Computed values

r2SCAN run on Ag1 Cd3 F12 K4 [Im-3m, cubic] finished: atomic volume = 17 Å3/atom
r2SCAN run on In9 Ir4 La11 [Cmmm, orthorhombic] finished: atomic volume = 28 Å3/atom
r2SCAN+rVV10 run on Ba4 Sb1 Se2 [I41/amd, tetragonal] finished: atomic volume = 41 Å3/atom
r2SCAN run on B2 Gd1 Li3 O6 [P21/c, monoclinic] finished: atomic volume = 10 Å3/atom [expt.: volume 10.52 Å³/atom (diffraction)]
r2SCAN run on Pt4B [Ccce] finished: atomic volume = 14 Å3/atom
r2SCAN run on TiPd5 [Cmmm] finished: atomic volume = 15 Å3/atom
r2SCAN run on Y7Ni2Zn [P4/mbm] finished: atomic volume = 26 Å3/atom
r2SCAN+rVV10 run on Nb3SI3Cl4 [P3m1] finished: atomic volume = 26 Å3/atom
r2SCAN+U run on Na1 O8 Pu1 Se1 W1 [I-4, tetragonal] finished: atomic volume = 13 Å3/atom
r2SCAN run on As1 Au1 Mg1 [P63mc, hexagonal] finished: atomic volume = 22 Å3/atom
r2SCAN+rVV10 run on K3AuH2 [P21/m] finished: atomic volume = 26 Å3/atom
r2SCAN run on Rh4SnSb3 [Pm] finished: atomic volume = 19 Å3/atom